Benchmark for cubic BaFeO3

Bulk modulus: calculated: PBEsol 155.5 GPa; r2SCAN+U 149 GPa; r2SCAN 162 GPa; PET-OMat-S (machine-learned potential) 118.5 GPa | lab: 120 GPa (powder X-ray diffraction in a diamond-anvil cell to 50 GPa)
Lattice constant a: calculated: r2SCAN 3.939 Å; PBEsol 3.891 Å | lab: 3.97 Å (cubic perovskite, powder)
Net moment: calculated: BLYP 0.702 μB/atom; PBEsol 0.701 μB/atom; v2-sregTM 0.729 μB/atom; OFR2 0.7 μB/atom; PBE 0.699 μB/atom; HSEsol 0.8 μB/atom; r2SCAN-L 0.724 μB/atom; HSE06 0.8 μB/atom; optPBE-vdW 0.7 μB/atom; r2SCAN 0.8 μB/atom; rVV10+U 0.822 μB/atom; LDA 0.692 μB/atom; sX-LDA 0.8 μB/atom; r2SCAN+U+rVV10 0.8 μB/atom | lab: 0.7 μB (saturation moment per atom, cubic perovskite, powder, in a saturating field, magnetisation)